Calculated properties

- magnesium metasilicate post-perovskite: r2SCAN elastic-constant Debye temperature TD 924.9 K; vs experiment: MgSiO3 (enstatite, Pbca): Debye temperature = 731 K (298 K, from elastic constants, from room-temperature elastic moduli)
- AgAlTe2 (silver aluminum telluride) (R-3m): r2SCAN average volume per atom 25 Å3/atom; vs experiment: AgAlTe2 (I-42d): volume = 29.31 Å³/atom (diffraction)
- ordered Si0.625Ge0.375 (P-43m): GFN1-xTB (tight binding) alloy formation energy referenced to the Fd-3m phases of germanium and silicon -67.09 meV/atom
- Pt2Te2SeS (Pm): MS1 average volume per atom 22 Å3/atom
- Y4P3Sb (Cmmm): PET-OMat-S (machine-learned potential) (remark: without LO-TO splitting) highest phonon wavenumber at q = 0 (without LO–TO splitting) 287 cm^-1
- F2FeO2Sr2 (I4/mmm): LDA+U magnetic moment 0.6 μB/atom
- K2BeGeTe4 (I-4), +3% biaxial strain in the (001) plane: PBEsol lowest zone-centre optic mode frequency (negative when imaginary) 39.81 cm^-1, average ε∞ 8.287, direction-averaged n(0) 2.879
- FrCsAt2 (P4/mmm): PBEsol arithmetic mean of the Voigt and Reuss shear moduli 7.20 GPa, VRH-averaged elastic modulus E 17.98 GPa, single-crystal elastic constant C11 21.35 GPa, single-crystal elastic constant C12 7.52 GPa, single-crystal elastic constant C13 6.77 GPa
- Al3N2P (P31m): PET-OMat-S (machine-learned potential) ΔHf -0.9 eV/atom
- As2CdK2Mg (P-4m2): rMGGAC theoretical VBM–CBM gap 1.7 eV
- CNNb2 (I41/amd): BEEF-vdW density of electronic states g(E) within roughly 0.2 eV on either side of the Fermi level 0.462 states/eV per atom
- LiNaO3Sn (C2): PBEsol conduction-band effective mass 0.40 mₑ